With r²SCAN, we obtain for TiWS3Te (P3m1) a magnetization M of 0.13 μB per atom. With WC, we obtain for zincblende SiGe a calculated lowest direct bandgap of 1.193 eV. With LDA, we obtain for bcc K an elastic stiffness coefficient c44 of 3.07 GPa and a VRH Poisson's ratio of 0.352. In experiments on K (Im-3m), the C44 is 1.88 GPa (cubic, single crystal, 295 K) and the Poisson's ratio is 0.35 (bcc, 298 K, annealed). Calculations on rock-salt SnSe (Fm-3m) with r²SCAN yield a compression modulus of 54 GPa. Experiment gives SnSe (alpha-SnSe, GeS type, orthorhombic Pnma) a bulk modulus of 31.1 GPa (synchrotron powder XRD in DAC). Calculations on Al2SeS (R3m) with LDA yield an average volume per atom of 22.4 Å3/atom. With GGA-PBE, we obtain for AlGa7P3As5 (Cm) (uniaxial [001] strain of -1.5%) an E_strain of 1.927 meV per atom and a longitudinal stress in uniaxial tension (+) or compression (−) of -1.711 GPa. With PBE+D3(BJ), we obtain for WTaSe4 (C2/m) (uniaxial [001] strain of +2%) a unit-cell edge length a of 25.87 Å, a lattice parameter b of 3.338 Å, a c-axis length of 5.926 Å, a ρ of 9.074 g/cc, a mean nearest-neighbor separation of 2.557 Å and a smallest first-neighbour distance of tantalum of 2.573 Å. In experiments on unstrained W0.50Ta0.50Se2 (alloy, CdCl2 type, R-3m), the density is 8.999 g/cm³ (powder, X-ray density). Calculations on PbSnSi2O8 (Pmmm) with r²SCAN+rVV10 yield a conduction-band effective mass of 0.25 mₑ. Calculations on Ga7BAs8 (Pm) with PET-OMAD-S (machine-learned potential) yield a formation enthalpy of -0.23 eV per atom. Calculations on AlRuLa2O6 (I4/m) (under biaxial strain of -0.5% in the (001) plane) with GGA-PBEsol yield a unit-cell edge length a of 5.390 Å, a c-axis length of 7.846 Å, a ρ of 7.311 g/cc, a mean nearest-neighbor separation of 2.015 Å, a smallest first-neighbour distance of aluminum of 1.875 Å and a maximum first-shell Al–neighbour separation r_max of 1.901 Å. With GGA-PBEsol, we obtain for Ge3Si2C (Imm2) (at 15 GPa) an average volume per atom of 15.7 Å3/atom. With SevenNet-l3i5 (machine-learned potential), we obtain for ZnThSe3 (Cmcm) (remark: without LO-TO splitting) a top zone-centre optical mode of 218 cm-1.